Computed values

## Ni3PdCo2 (P3m1, trigonal), (0001) in-plane biaxial strain of -4.5%
EAM (force field) results
cell volume per atom: 11.1 Å^3/atom

## cubic AlSb
GGA-PBE results
cell volume per atom: 30.5 Å^3/atom
expt.: volume 28.86 Å³/atom (diffraction)

## Ga2AlYN4 (I-4, tetragonal), under uniaxial strain of -0.8% in the [001] direction
PET-OMAD-S (machine-learned potential) results
cell volume per atom: 12.5 Å^3/atom

## Al2YLuO6 (P4/mmm, tetragonal)
AM05 results
cell volume per atom: 9.9 Å^3/atom

## TiTaMo4 (Amm2)
PET-OMat-S (machine-learned potential) results
cell volume per atom: 16.2 Å^3/atom

## AlCu2Ag (R3m, rhombohedral), pressure: 4.5 GPa
r²SCAN results
cell volume per atom: 13.2 Å^3/atom

## ZrHfO4 (Pc, monoclinic), (001) in-plane biaxial strain of -1%
PET-MAD-S 1.6 (machine-learned potential) results
cell volume per atom: 11.1 Å^3/atom

## AuInS2 (C2/m)
MACE-MPA-0 (machine-learned potential) results
cell volume per atom: 21.3 Å^3/atom